Computed values

TaTeCl₃ (space group #13) / r²SCAN / volume 29 Å3/atom
La₄V₃O₁₆P (space group #1) / r²SCAN / volume 14 Å3/atom
SrIrF6 (space group R-3) / r2SCAN+rVV10 / volume 15 Å3/atom
TlBa2F5 (space group R3m) / r2SCAN+rVV10 / volume 21 Å3/atom
bismuth chromite (space group #161) / r²SCAN / volume 12 Å3/atom; vs experimental value: BiCrO3 (C2/c): volume 11.79 Å³/atom (130 K, diffraction)
indium monoselenide (space group #58) / r2SCAN+rVV10 / volume 26 Å3/atom
Sc2AlSiSe4 (space group P-3m1) / HSE / volume 26 Å3/atom
MgCa₃Se₄ (space group #65) / r2SCAN+rVV10 / volume 24 Å3/atom
scheelite-type scandium vanadate / r2SCAN+U / volume 10 Å3/atom; vs experimental value: ScVO4 (I41/amd): volume 11.79 Å³/atom (296 K, diffraction)
Zr₆Sc₃C₈ (space group #1) / r²SCAN / volume 14 Å3/atom
Ta4FeSi3 (space group I4/mcm) / r²SCAN / volume 15 Å3/atom
Ir₆LaCs₇O₂₁ (space group #194) / GGA-PBEsol / volume 17 Å3/atom
Pt₃Si (space group #129) / GGA-PBEsol / volume 15 Å3/atom
Al3UMo4O20 (space group P-1) / r2SCAN+U / volume 15 Å3/atom
lithium trivanadate (space group #11) / r²SCAN / volume 11 Å3/atom; vs experimental value: volume 11.48 Å³/atom (diffraction)
CdHg₂ (space group #194) / r2SCAN+rVV10 / volume 23 Å3/atom
AlTaN2 (space group P63mc) / r²SCAN / volume 11 Å3/atom
Sr3La3Sc3Ge2SiO18 (space group P3) / r²SCAN / volume 12 Å3/atom
francium oxide (space group #166) / r2SCAN+rVV10 / volume 35 Å3/atom
Pd₄Se (space group #114) / HSE / volume 16 Å3/atom
GaTi₄Hf₂CsSi₉Te₂ (space group #44) / r2SCAN+rVV10 / volume 18 Å3/atom
Al₁₀Co₈Li₅Na (space group #99) / r²SCAN / volume 14 Å3/atom
CuLu₂CsTeSe₃ (space group #36) / r2SCAN+rVV10 / volume 27 Å3/atom
NaZr2TaC2O2 (space group R-3m) / r²SCAN / volume 12 Å3/atom
Sc₇Y₃O₁₄ (space group #38) / r²SCAN / volume 12 Å3/atom
Th₂LaCsO₆ (space group #11) / HSE / volume 17 Å3/atom
Cr₄Sr₂KP₄ (space group #107) / r2SCAN+rVV10 / volume 23 Å3/atom
Pt4Cu3Hg2 (space group Cmmm) / r²SCAN / volume 15 Å3/atom
CuYOS (space group #129) / HSE / volume 15 Å3/atom
MgGa2O4 (space group Pnma) / r²SCAN / volume 9 Å3/atom
Nb₂CoO₃ (space group #123) / GGA-PBEsol / volume 11 Å3/atom
Cd31CmPTe23S8 (space group Cm) / r2SCAN+rVV10 / volume 32 Å3/atom